Simulation summary

* ScInAlGaO6 in R3, -2.25% biaxial strain in the (0001) plane: GGA-PBEsol average volume per atom 10.3 Å³/atom
* TaSiCSn in No. 156, external pressure of 10 GPa: WC average volume per atom 15.6 Å³/atom
* Mo₃W₂NbC₆ in No. 156, uniaxial [112̄0] strain of +4.5%: GGA-PBE average volume per atom 10.9 Å³/atom
* TiZrSe₄ in No. 119: GGA-PBE average volume per atom 25.4 Å³/atom [experimental value: TiZrSe4 (P2/m): volume 23.13 Å³/atom (diffraction)]
* Ga₄PAs₃ in No. 160, uniaxial [0001] strain of -3%: GFN1-xTB (tight binding) average volume per atom 23.2 Å³/atom
* BeGeP2 in I-42d, -1.5% uniaxial strain along [001]: PET-OMat-S (machine-learned potential) average volume per atom 17.6 Å³/atom
* Si₂GeO₆ in No. 5, +1.5% biaxial strain parallel to (001): rigid-ion Morse (force field) average volume per atom 14.1 Å³/atom
* L10 titanium monoaluminide: EAM (force field) average volume per atom 16.7 Å³/atom
* IrRhAl2 in P4/mmm: PET-OMat-S (machine-learned potential) average volume per atom 13.6 Å³/atom
* Ti2P4Se in P-6m2: GGA-PBE average volume per atom 22.9 Å³/atom
* δ-niobium(III) nitride: DFT-LDA average volume per atom 10.3 Å³/atom [experimental value: volume 10.50 Å³/atom (diffraction)]
* discandium trisulfide in No. 12, uniaxial [010] strain of +0.5%: SevenNet-0+D3(BJ) (machine-learned potential) average volume per atom 20.4 Å³/atom